Simulation summary

PBEsol gives Co2NiPdSi4 in P1 (1 + 1 superlattice) a density of states within about 0.4 eV of the Fermi level of 0.370 states/eV per atom.
r2SCAN gives BaSrCu6Si2 in P-4m2 (superlattice, 1/1 stacking) a density of states within about 0.4 eV of the Fermi level of 0.402 states/eV per atom.
PBEsol predicts that ZrTaSiGe3 in Pmm2 (superlattice, 1/1 stacking) has a density of states within about 0.4 eV of the Fermi level of 0.539 states/eV per atom.
WC gives NbS in P-6m2 a density of states within about 0.4 eV of the Fermi level of 0.610 states/eV per atom.
HSE12s gives In2SeS in P4/mmm (3 + 3 superlattice) a density of states within about 0.4 eV of the Fermi level of 0.401 states/eV per atom.
LDA gives Ni2AgPb in I4/mmm a density of states within about 0.4 eV of the Fermi level of 0.678 states/eV per atom.
LDA gives Au3CuIn in P3m1 a density of states within about 0.4 eV of the Fermi level of 0.347 states/eV per atom.
r²SCAN+SOC predicts that VMoGe4 in Cmme (superlattice, 2/2 stacking) has a density of states within about 0.4 eV of the Fermi level of 0.353 states/eV per atom.
MS-PBEl gives InIr5 in P-3m1 a density of states within about 0.4 eV of the Fermi level of 0.883 states/eV per atom.
LDA gives UAsS in P4/nmm a density of states within about 0.4 eV of the Fermi level of 1.720 states/eV per atom, a spin polarisation near the Fermi level of 63.58 % and a largest spin moment on one atom of 1.798 μB. Experiment gives it an ordered moment of 1.24 μB (for U, 4 K, neutron powder diffraction).
r2SCAN predicts that MnCu2Ag2ZnAl2 in P4/mmm (superlattice, 2/2 stacking) has a density of states within about 0.4 eV of the Fermi level of 0.309 states/eV per atom, a spin polarisation near the Fermi level of -20.17 % and a largest spin moment on one atom of 3.775 μB.
LDA gives Zr2Si in P4/nmm a density of states within about 0.4 eV of the Fermi level of 0.657 states/eV per atom.
LDA predicts that V2MnAl in P42/mmc has a density of states within about 0.4 eV of the Fermi level of 0.853 states/eV per atom.
LAK predicts that Lu in P63/mmc has a density of states within about 0.4 eV of the Fermi level of 1.440 states/eV per atom.
PBEsol predicts that WV4 in I4/m has a density of states within about 0.4 eV of the Fermi level of 1.373 states/eV per atom.
rVV10 gives Cd2TeSSe4 in C2/m (1 + 1 superlattice) a density of states within about 0.4 eV of the Fermi level of 0.199 states/eV per atom.
SG4 predicts that MgCdTe2 in P-6m2 (2 + 2 superlattice) has a density of states within about 0.4 eV of the Fermi level of 0.175 states/eV per atom.
MGGAC predicts that BaCaAg4Ge4 in P4/mmm (superlattice, 1/1 stacking) has a density of states within about 0.4 eV of the Fermi level of 0.324 states/eV per atom.
LDA predicts that Nb2Cr3Co in R-3m has a density of states within about 0.4 eV of the Fermi level of 1.348 states/eV per atom.
vdW-DF2 predicts that MnPd4Ni3 in I4/mmm has a density of states within about 0.4 eV of the Fermi level of 1.336 states/eV per atom, a spin polarisation near the Fermi level of -22.10 % and a largest spin moment on one atom of 3.567 μB.
LDA predicts that Zr4RhFe in I422 has a density of states within about 0.4 eV of the Fermi level of 1.148 states/eV per atom.
r2SCAN predicts that Mg5Cd5Y2 in Pmma (superlattice, 2/2 stacking) has a density of states within about 0.4 eV of the Fermi level of 0.476 states/eV per atom.
r2SCAN gives ZrCuGa in P63/mmc a density of states within about 0.4 eV of the Fermi level of 0.657 states/eV per atom.
AM05 predicts that Sc6Ru4FeCo in P4/mmm (superlattice, 1/1 stacking) (remark: doubtful) has a density of states within about 0.4 eV of the Fermi level of 0.884 states/eV per atom.